The (10-10) surface of S1 Se2 Sn3 (P-3m1) (10.8 Å thick film) was studied in DFT-LDA, where its ionization potential equals 4.81 eV.
Within HSE06 hybrid DFT, a nanosheet of orthorhombic germanium selenide (N = 2 layers) is found to have a calculated smallest direct gap of 1.478 eV. In the lab, GeSe (Pnma) shows a smallest direct gap of 1.52 eV (nanostructure, 4 layers, diffuse reflectance).
A neutral missing tantalum atom (v_Ta) (site 3 of 3) in Nb1 P2 Ta1 (Cm) (vs. pure elements, 36 atoms/cell) was studied in r2SCAN meta-GGA, where its defect formation energy equals 4.51 eV.
In1 Li2 O4 Sc1 (I-4m2) was studied in SevenNet-0 (machine-learned potential), where its lowest optical phonon at the zone centre (negative if imaginary) equals 135.1 cm⁻¹.